Ge3Si [P3m1, No. 156], (11-20) surface plane, slab thickness 11.9 Å, H-passivated | PET-OMat-S (machine-learned potential) | surface energy referenced to the bulk and molecular H2 0.206 J/m²
A15 AuNb3, substitutional Pt on the Au site, site fraction 1/8 | DFT-r2SCAN (remark: doubtful: it includes the strain energy of another functional's geometry) | energy of substitution -1.31 eV
hexagonal graphite (carbon), isolated sheet, 2-layer | MS2 (remark: doubtful) | electron work function 4.08 eV [measured: C (P63/mmc): work function 4.8 eV (film, 7 layers, Kelvin probe force microscopy in ultra-high vacuum)]
face-centered cubic palladium, (111) surface plane, t_film = 4.5 Å | DFT-PBE | surface formation energy 1.34 J/m² [measured: Pd (fcc, Fm-3m): mean surface energy 2.1 J/m²]
AlGa2N3 [P3m1, No. 156] | HSE06@PBE | calculated electronic band gap 3.65 eV [measured: AlGa2N3 (alloy, P63mc): band gap 4.09 eV (film, photoluminescence peak)]
BiSbSeTe2 [C2/m, No. 12] | MACE-MPA-0+D3(BJ) (machine-learned potential) (remark: without LO-TO splitting) | highest phonon wavenumber at q = 0 (without LO–TO splitting) 174 1/cm
CSSiZn, film, in (11-20) orientation,, thickness t ≈ 8 Å (ordered-cell indices) | DFT-PBEsol | unit cell dimension a 5.715 angstrom | cell length b 6.182 angstrom | mean distance to the closest neighbouring atom 1.969 angstrom | distance between the outermost atomic planes 7.688 angstrom
S3TaTl [Pnma, No. 62] | HSE06@PBE | calculated direct band gap 1.266 eV [measured: band gap 0.78 eV (chain structure of edge-sharing double octahedra, powder, optical measurement)]
PdAl2 [Fm-3m], (111) surface, 17.2 Å film | MS2 | electron work function 4.15 eV
S7SeSn4 [Cm, No. 8], isolated sheet, 1 layer thick | PBE+D3(BJ) | energy of cleavage 0.33 J/m²
Mg2SSe [P3m1, No. 156], substitutional As on the S site (site 1 of 2), site fraction 1/8 | DFT-r2SCAN | cell spin magnetic moment 1.001 μ_B | maximum local spin moment 0.324 μ_B
LaFeSi [P4/nmm], neutral La-on-Fe antisite, 24-atom cell | DFT-PBEsol | mean radial shift ⟨Δr⟩ of the defect's first neighbours (negative if inward) 0.437 angstrom | largest displacement magnitude among host-lattice atoms 0.473 angstrom
STeZn2 [P-4m2, No. 115] | PET-MAD-S 1.6+D3(BJ) (machine-learned potential) | atomic volume 23.4 Å3/atom
S5Se3Sn4 [Cm, No. 8], neutral S monovacancy (site 2 of 4), supercell size: 24 atoms, reference: pure elements | DFT-PBEsol | formation energy E_f 1.54 eV
PtGe2 [Pnnm], (100) surface, 11.6 Å film | DFT-PBEsol | mean distance to the closest neighbouring atom 2.456 angstrom | slab thickness d between the centres of the outermost atoms 10.60 angstrom | smallest interatomic separation 2.444 angstrom
CuGaSTe [I212121], Cl substituting for S, 1 in 8 | DFT-PBE | calculated electronic gap between occupied and empty levels 0.000 eV
Mo2Se8TaW [Pmm2, No. 25], neutral Se monovacancy (next to 2 Mo and 1 Ta), 24-site supercell | PBE+D3(BJ) | mean radial shift ⟨Δr⟩ of the defect's first neighbours (negative if inward) -0.103 angstrom | largest displacement magnitude among host-lattice atoms 0.150 angstrom
hafnium titanate [I-4m2, No. 119], (100) surface plane, t_film = 3.9 Å | SevenNet-0 (machine-learned potential) | surface formation energy 0.62 J/m²
Mg3P2 [P-3m1], (11-20) surface, 10.3 Å film | PBE0@PBE | CBM depth below vacuum 2.98 eV
BrCrMgP [Pmm2, No. 25] | RPBE | average DOS within approximately ±0.4 eV of the Fermi level 0.376 states/eV per atom | DOS spin polarization near EF 99.83 % | maximum local spin moment 3.335 μ_B
Al6As2PSb3 [Cm, No. 8] | PBE+D3(BJ) | atomic volume 25.4 Å3/atom
AsB2N [C2/m, No. 12], substitutional C on the N site, with 12.5% carbon | PBEsol+D3(BJ) | average DOS within approximately ±0.4 eV of the Fermi level 0.155 states/eV per atom
CaMg14Mn [Amm2], neutral Mg vacancy (site 6 of 7), 32-atom cell | DFT (LDA) | average DOS within approximately ±0.4 eV of the Fermi level 0.531 states/eV per atom | DOS spin polarization near EF -20.21 % | cell spin magnetic moment 7.268 μ_B | maximum local spin moment 3.847 μ_B
LaPt5 [P6/mmm, No. 191], substitutional Cu on the Pt site (6-fold site), with 10% copper | SCAN | average DOS within approximately ±0.4 eV of the Fermi level 0.596 states/eV per atom